{"formula": "Mg₂ZnO₃", "sg": "Cmcm", "xc": "r2SCAN+U, scaled to measurement", "photoluminescence (PL) emission energy of divalent manganese from r2SCAN with a Hubbard U correction [eV]": 1.72}
{"formula": "K3InS3", "sg": "C2/m", "xc": "DFT (r2SCAN)", "magnetic moment per atom [Bohr magnetons per atom]": 0.00}
{"formula": "LiZr₂N₃", "sg": "C2/c", "xc": "DD-r2SCANH with spin-orbit coupling", "calculated bandgap energy [eV]": 1.76}
{"formula": "CsBa₂LaPt₂Zn₂C₁₂", "sg": "P3̄m1", "xc": "r2SCAN+rVV10", "incompressibility [GPa]": 107}
{"formula": "NaSr₅Ni₆Ir₂Zn₂Si₂", "sg": "P3̄m1", "xc": "r2SCAN+rVV10", "calculated bandgap energy [eV]": 0.00}
{"formula": "PbZn2GeO6", "sg": "R3", "case": "Li on Zn's site", "xc": "derived from HSE06, and from the study of a defect (r2SCAN, against HSE06's band edges)", "energy distance of the dopant acceptor level from the valence or conduction band edge, whichever is closer [eV]": 1.01}
{"formula": "Ti₂NbAu₂B₄", "sg": "P3̄", "xc": "DFT (r2SCAN)", "formation enthalpy [eV/atom]": -0.76}
{"formula": "MgHfAs₂", "sg": "Pnnm", "xc": "DFT (r2SCAN)", "formation enthalpy [eV/atom]": -0.92}
{"formula": "NaBi₃O₈", "sg": "Cmmm", "case": "(010) surface", "xc": "r2SCAN+rVV10", "VBM depth below vacuum [eV]": 7.67}
{"formula": "Na₁₆Hg₃Te₈", "sg": "I4/mmm", "xc": "r2SCAN+rVV10", "ρ_calc [g/cm^3]": 4.11, "energy above the convex hull of competing phases [meV/atom]": 40, "cohesive energy per atom [eV/atom]": 2.44}
{"formula": "NiPt₃", "sg": "P6₃/mmc", "case": "(0001) surface, slab: large", "xc": "DFT (r2SCAN)", "ΔE_H₂O* (r2SCAN) [eV]": -0.28}
{"formula": "K₃Co₂TaN₄", "sg": "P1̄", "xc": "DFT (r2SCAN)", "magnetic moment per atom [Bohr magnetons per atom]": 0.00}
{"formula": "BaPtSe₂", "sg": "Cmcm", "case": "(110) surface", "xc": "the study of adsorption in HSE06+D4 (starting from r2SCAN+rVV10's structures)", "oxygen adsorption energy E_ads at the HSE06-D4 level [eV]": 1.19, "sulfur adsorption energy E_ads at the HSE06-D4 level [eV]": -0.08, "E_ads(O) − E_ads(S) (HSE06+D4) [eV]": 1.28}
{"formula": "GeTa₂O₆", "sg": "Cc", "xc": "hybrid DFT (HSE06)", "calculated minimum vertical gap between the valence and conduction bands [eV]": 3.35}
{"formula": "SbAs₃O₆", "sg": "P2₁2₁2₁", "xc": "r2SCAN+rVV10", "calculated bandgap energy [eV]": 2.88}
{"formula": "clausthalite (PbSe)", "xc": "G₀W₀@r2SCAN", "calculated G₀W₀ gap [eV]": 0.84, "observed": "band gap = 0.27 eV (powder, diffuse reflectance)"}
{"formula": "HfV₃C", "sg": "Pnma", "xc": "DFT (r2SCAN)", "shear modulus μ [GPa]": 109, "Young's modulus of elasticity [GPa]": 277}
{"formula": "MgAlGeN₃", "sg": "Cc", "xc": "DFT (r2SCAN)", "magnetic moment per atom [Bohr magnetons per atom]": 0.00}
{"formula": "Zn₃Ga₇Ge₃N₁₃", "sg": "P6₃", "xc": "DD-RSH-CAM with spin-orbit coupling", "offset of the lowest direct gap above the band gap calculated with DD-RSH-CAM [eV]": 0.00}
{"formula": "Mn2Bi", "sg": "Cmcm", "xc": "DFT (r2SCAN)", "incompressibility [GPa]": 31}
{"formula": "Hf₅Si₃N", "sg": "P6₃/mcm", "case": "(101̄0) surface", "xc": "DFT (r2SCAN)", "work function Φ [eV]": 4.37}
{"formula": "Zn₄Ti₃Ge₃O₁₆", "sg": "P1", "case": "(100) surface", "xc": "DFT (r2SCAN)", "E_surf [J/m²]": 1.07}
{"formula": "epsilon-Fe₂O₃", "xc": "r2SCAN+U", "ρ_calc [g/cm^3]": 4.97, "energy above the convex hull of competing phases [meV/atom]": 34, "observed": "Fe2O3 (hematite, R-3c): density = 5.2 g/cm³ (298 K)"}
{"formula": "In₂Ga₁₃RhO₂₄", "sg": "P1", "case": "wavelength: 405, thickness: 1000, diameter: 30, bias: 2, gap: own, bands: semilocal", "xc": "a photodiode's simulation (drift-diffusion, with r2SCANh's gap and AMSET on r2SCAN's bands)", "photodiode 3 dB bandwidth [GHz]": 0.61, "QE at 405 nm [%]": 11, "bandwidth-efficiency product [GHz]": 0.07, "saturation photocurrent density [A/cm²]": 160.0}
{"formula": "Mn3Ir7Si6", "sg": "R-3m", "xc": "DFT (r2SCAN)", "incompressibility [GPa]": 196}
{"formula": "ErNb₄Se₈", "sg": "P6₃/mmc", "xc": "r2SCAN+rVV10", "incompressibility [GPa]": 70}
{"formula": "B2 RhIn", "case": "(110) surface", "xc": "r2SCAN+rVV10", "work function Φ [eV]": 4.77}
{"formula": "Cu₂ReCl₆", "sg": "R3̄", "xc": "hybrid DFT (HSE06)", "calculated minimum vertical gap between the valence and conduction bands [eV]": 2.20, "calculated energy gap including spin-orbit interaction [eV]": 2.03}
{"formula": "Y₄O₃I₄", "sg": "Pmm2", "xc": "hybrid DFT (HSE06)", "calculated bandgap energy [eV]": 1.54}
{"formula": "Ba₃NiRu₂O₉", "sg": "P6₃/mmc", "xc": "DFT (r2SCAN)", "magnetic moment per atom [Bohr magnetons per atom]": 0.00}
{"formula": "ScAlHf₂N₂", "sg": "P6₃/mmc", "xc": "DFT (r2SCAN)", "incompressibility [GPa]": 175}
{"formula": "Ni₅OF₈", "sg": "Immm", "xc": "r2SCAN+U", "incompressibility [GPa]": 95}